Computed values

- C15 MgCu2: rVV10 formation energy -0.14 eV/atom; vs observed: formation enthalpy -33.55 kJ/mol, or -0.1159 eV/atom (calorimetry)
- MgNi2O3 in P-3m1, no. 164, under biaxial strain of -3% in the (0001) plane, other dimensions fixed: PBEsol net magnetic moment 0.67 μB/atom
- TaNbSSe3 in P3m1, no. 156, biaxial ε_∥ = +3%, (0001) plane: PBE+D3(BJ) strain normal to the (0001) plane -1.353 %
- Cd3Zn2S3Se2 in R3m, no. 160, uniaxial strain ε = -4.5% along [1-100]: PET-OMAD-S (machine-learned potential) energy relative to the unstrained cell 8.578 meV/atom, uniaxial stress, positive in tension -2.434 GPa